Simulation summary

1. In₄Se₃S (P3̄m1), neutral Se vacancy defect (site 1 of 3), 48-atom supercell: N12 theoretical widest gap near the Fermi level 0.651 eV, theoretical gap between filled and empty levels 0.651 eV
2. ScIn₂N₃ (Cc), substitutional Pb impurity at the In site (site 2 of 2), 1/12 substitution: HSE06 hybrid DFT theoretical widest gap near the Fermi level 1.829 eV, theoretical gap between filled and empty levels 0.000 eV
3. CdHg3Zn2S6 (P3m1), Al substituting for Zn (site 1 of 2), 12.5% Al: HSE06 hybrid DFT theoretical widest gap near the Fermi level 1.000 eV, theoretical gap between filled and empty levels 0.000 eV
4. Hf3TiS2Se6 (C2/m): HSE06+D3(BJ) theoretical widest gap near the Fermi level 0.803 eV, theoretical gap between filled and empty levels 0.803 eV
5. GaAl2As2Sb (P1), neutral Al vacancy (site 3 of 4), 48-atom cell: TASK theoretical widest gap near the Fermi level 1.119 eV, theoretical gap between filled and empty levels 0.000 eV
6. GaAl₃P₂As₂ (P4̄m2): WC theoretical widest gap near the Fermi level 1.373 eV, theoretical gap between filled and empty levels 1.373 eV
7. GeSi₂ (P4̄m2): HSE06 hybrid DFT theoretical widest gap near the Fermi level 1.049 eV, theoretical gap between filled and empty levels 1.049 eV
8. tetragonal lead tetroxide: DD-RSH-CAM theoretical widest gap near the Fermi level 2.794 eV, theoretical gap between filled and empty levels 2.794 eV; vs observed: band gap = 2.14 eV (red lead)
9. Cd₂Zn₂S₃Se (R3m): r²SCAN+D3(BJ)-ATM theoretical widest gap near the Fermi level 1.000 eV, theoretical gap between filled and empty levels 1.000 eV
10. InGa₅As₃Sb₃ (Pmm2), neutral As-on-Sb antisite (site 1 of 3), 24-atom supercell: B3LYP theoretical widest gap near the Fermi level 0.499 eV, theoretical gap between filled and empty levels 0.499 eV
11. silver(I) chloride (P4₂/mnm): rev-vdW-DF2 theoretical widest gap near the Fermi level 1.032 eV, theoretical gap between filled and empty levels 1.032 eV; vs observed: AgCl (NaCl structure, Fm-3m): band gap = 3.25 eV (indirect, at low temperature)
12. YSc4AlN6 (Pm), Hf substituting for Sc (site 4 of 4), 1 in 16: HLE16 (remark: doubtful: the cells may differ in a second way, such as a distortion that only some of them made, so their differences needn't come from the stated change) theoretical widest gap near the Fermi level 0.728 eV
13. barium indium oxide (Pmm2): r2SCAN meta-GGA theoretical widest gap near the Fermi level 0.908 eV, theoretical gap between filled and empty levels 0.908 eV; vs observed: Ba2In2O5 (Ima2): optical gap = 2.94 eV (at an unstated temperature, by diffuse reflectance spectroscopy, on a polycrystal)
14. Al₂SiO₅ (Pnnm), substitutional Li impurity at the Si site, 1/4 substitution: HSE06 hybrid DFT theoretical widest gap near the Fermi level 4.189 eV, theoretical gap between filled and empty levels 1.903 eV, net spin moment of the cell 3 μB, largest spin moment on one atom 0.732 μB; vs observed: undoped Al2SiO5 (andalusite, Pnnm): band gap = 9.2 eV (300 K, normal-incidence specular reflectance)
15. Na2Ga2GeS6 (Fdd2), Si substituting for Ge, 1 in 4: HSE06 hybrid DFT theoretical widest gap near the Fermi level 3.904 eV, theoretical gap between filled and empty levels 3.904 eV; vs observed: undoped Na2Ga2GeS6 (orthorhombic, Fdd2): band gap = 3.29 eV
16. MnCN2 (R-3m): HSE06 hybrid DFT theoretical widest gap near the Fermi level 3.360 eV, theoretical gap between filled and empty levels 3.360 eV, largest spin moment on one atom 4.522 μB; vs observed: band gap = 3.4 eV (powder, 295 K, N K-edge X-ray emission and absorption)
17. CaGaAlS₄ (Cmcm), neutral S vacancy defect (4-fold site), 56-atom supercell: DFT (PBEsol) theoretical widest gap near the Fermi level 1.462 eV, theoretical gap between filled and empty levels 1.462 eV
18. Mg3CdZn4S8 (Cm), neutral Cu interstitial, 32-atom cell: r2SCAN meta-GGA (remark: doubtful: the moment doesn't fit the electron count, so bands are partly filled on this k-mesh) theoretical widest gap near the Fermi level 1.447 eV, theoretical gap between filled and empty levels 0.000 eV
19. Cd₅S₃Se₂ (C2), neutral Se-on-S antisite (site 1 of 2), 30-atom supercell: HSE06 hybrid DFT theoretical widest gap near the Fermi level 1.792 eV, theoretical gap between filled and empty levels 1.792 eV
20. MgSc2SnN4 (Pmm2), Hf substituting for Sc (site 1 of 2), 1 in 8: r2SCAN meta-GGA theoretical widest gap near the Fermi level 0.935 eV, theoretical gap between filled and empty levels 0.000 eV
21. CsLiHgTe₂ (I4̄m2), substitutional Mn impurity at the Li site, 1/5 substitution: PBE0 (remark: doubtful: the moment doesn't fit the electron count, so bands are partly filled on this k-mesh) theoretical widest gap near the Fermi level 1.348 eV, theoretical gap between filled and empty levels 0.000 eV, net spin moment of the cell 4.75 μB, largest spin moment on one atom 4.471 μB
22. β-gallium monosulfide: DD-RSH-CAM theoretical widest gap near the Fermi level 2.721 eV, theoretical gap between filled and empty levels 2.721 eV; vs observed: band gap = 2.5 eV
23. wurtzite-stannite Ag₂HgSnSe₄, substitutional Bi impurity at the Ag site, 1/8 substitution: mBEEF theoretical widest gap near the Fermi level 0.404 eV, theoretical gap between filled and empty levels 0.404 eV
24. FrAgGeF₆ (P312), neutral native Ag interstitial, 27-atom supercell: HSE06 hybrid DFT theoretical widest gap near the Fermi level 2.674 eV, theoretical gap between filled and empty levels 0.835 eV, net spin moment of the cell 1 μB, largest spin moment on one atom 0.328 μB
25. Cd7SSe2Te4 (Cm), Mn substituting for Cd (site 4 of 7), 1 in 14: r²SCAN+rVV10 theoretical widest gap near the Fermi level 0.910 eV, theoretical gap between filled and empty levels 0.910 eV
26. dizinc titanate (Imma), neutral Zn vacancy defect (4-fold site), 28-atom supercell: mBEEF theoretical widest gap near the Fermi level 2.080 eV, theoretical gap between filled and empty levels 0.000 eV; vs observed: undoped Zn2TiO4 (cubic inverse spinel, Fd-3m): optical gap = 3.56 eV (direct Tauc plot, phase assigned within multiphase powder, diffuse reflectance Tauc plot)
27. Al₂Te₂ClI (Cm), substitutional Ti impurity at the Al site (next to 1 Cl), 1/12 substitution: r²SCAN+D3(BJ) theoretical widest gap near the Fermi level 1.041 eV, theoretical gap between filled and empty levels 1.041 eV
28. Zr3S2Se4 (P3m1): HSE06+D3(BJ) theoretical widest gap near the Fermi level 0.815 eV, theoretical gap between filled and empty levels 0.815 eV
29. ZnSnSi₂O₇ (C2/c), substitutional Cd impurity at the Zn site, 1/4 substitution: GW (G0W0 from r²SCAN) theoretical widest gap near the Fermi level 5.417 eV, theoretical gap between filled and empty levels 5.417 eV
30. monoclinic indium digermanate, substitutional Y impurity at the In site, 1/6 substitution: HSE06 hybrid DFT theoretical widest gap near the Fermi level 4.098 eV, theoretical gap between filled and empty levels 4.098 eV; vs observed: undoped In2Ge2O7 (C2/m): band gap = 4.43 eV
31. InGaPSb (Cm): HSE06 hybrid DFT theoretical widest gap near the Fermi level 0.393 eV, theoretical gap between filled and empty levels 0.393 eV
32. K2Li2HfSe4 (C2/m): HSE06 hybrid DFT theoretical widest gap near the Fermi level 1.869 eV, theoretical gap between filled and empty levels 1.869 eV